Computed values

| compound | space group | method | average volume per atom [Å^3/atom] | expt. |
|---|---|---|---|---|
| orthorhombic erbium bismuth tungsten oxide (ErBiW2O9) | Pnma, No. 62 | optB86b-vdW | 13.7 | volume = 13.79 Å³/atom (293 K, diffraction) |